First-principles data

Calculations on LaRh₂Zn₄ in I4/mmm with GGA-PBEsol yield a B0 of 130 GPa. Measurements on Ga2O3 (R-3c) find a bulk modulus of 220 GPa (powder, synchrotron X-ray diffraction in a diamond-anvil cell). Calculations on corundum-type gallium oxide with r²SCAN yield a B0 of 233 GPa. With SevenNet-l3i5 (machine-learned potential), we obtain for Ca2PdO4 in Cmmm a B0 of 94 GPa. Calculations on AuZnAl4 in I41/amd with SevenNet-0 (machine-learned potential) yield a B0 of 90 GPa. Calculations on Ag₂CaSn in P4/mmm with HSE yield a B0 of 53 GPa. With GGA-PBEsol, we obtain for NbO₄Tl in P2/c a B0 of 143 GPa. Calculations on F₅SrTi in C2/c with GGA-PBEsol yield a B0 of 66 GPa. With GGA-PBEsol, we obtain for CoPdZn10 in C2/m a B0 of 122 GPa. With SevenNet-l3i5 (machine-learned potential), we obtain for ZrNbAs2 in P63mc a B0 of 135 GPa. With GGA-PBEsol, we obtain for PdV₄ in Fmmm a B0 of 205 GPa. With GGA-PBEsol, we obtain for ordered Mg₀.₅Hg₀.₅Te in C2/m a B0 of 22 GPa. Calculations on Ca₂S₄Th in Cmmm with SevenNet-0 (machine-learned potential) yield a B0 of 39 GPa. Calculations on C₅Si₄Zr in I4̄ with GFN1-xTB (tight binding) yield a B0 of 185 GPa. Calculations on Si₆Ta₂Ti in C222 with PET-MAD-S 1.6 (machine-learned potential) yield a B0 of 155 GPa. With r²SCAN, we obtain for MgPb3Ga4O10 in P1 a B0 of 64 GPa. With GGA-PBEsol, we obtain for indium arsenate (InAsO₄) in Cmmm a B0 of 183 GPa. With GGA-PBEsol, we obtain for HfNbO₆Sc in P3̄1c a B0 of 176 GPa. Calculations on ScCuSeTe in R-3m with MACE-MPA-0 (machine-learned potential) yield a B0 of 29 GPa. Calculations on GaInSTe in P3̄m1 with LDA yield a B0 of 31 GPa. With rVV10, we obtain for CoGe2I6 in C2/m a B0 of 20 GPa. Calculations on CsScTe₂ in Ama2 with r²SCAN yield a B0 of 6 GPa. With SevenNet-l3i5 (machine-learned potential), we obtain for Cd4Mg2Se3STe2 in C2 a B0 of 41 GPa. With HSE, we obtain for Ge₂Ir in Fm3̄m a B0 of 162 GPa. Calculations on CdCsLiO₂ in P3m1 with GGA-PBEsol yield a B0 of 60 GPa.